First-principles data

Experimentally, Ca2SnO4 (Pbam) has a volume of 13.02 Å³/atom (diffraction). When Ca2SnO4 in Pbam is calculated with DFT (r2SCAN), the mean atomic volume is 13 Å3/atom.